Computed values

* monoclinic intermetallic Fe7Ga3 (C2/m): OFR2 magnetization M 1.62 μB/atom
* orthorhombic barium cobaltite (BaCoO3) (Cmcm): HSEsol magnetization M 0.60 μB/atom
* rhombohedral Cr2Ti2CN3 (R-3m), (11-20) slab, 4.4-Å-thick slab: GGA-PBEsol magnetization M 0.18 μB/atom
* tetragonal BaCuCrAs2 (barium copper chromium arsenide) (I-4m2), (100) slab, 6.1-Å-thick slab: GGA-PBEsol (remark: doubtful: the cells may differ in a second way, such as a distortion that only some of them made, so their differences needn't come from the stated change) magnetization M 0.55 μB/atom
* Fe2AlB2 (P4/mbm): HISS magnetization M 0.67 μB/atom [expt.: Fe2AlB2 (Cmmm): net moment = 0.48 μB/atom (at 2 K, by magnetometry, on a single crystal)]
* rhombohedral RbErO2 (rubidium erbium oxide) (R-3m): HISS magnetization M 0.75 μB/atom
* orthorhombic intermetallic FeNi5 (Cmmm), (010) slab, 5.2-Å-thick slab: r²SCAN magnetization M 1.17 μB/atom
* orthorhombic CuRb2Cl2Br2 (Cmce), (001) slab, 10.7-Å-thick slab: r²SCAN magnetization M 0.14 μB/atom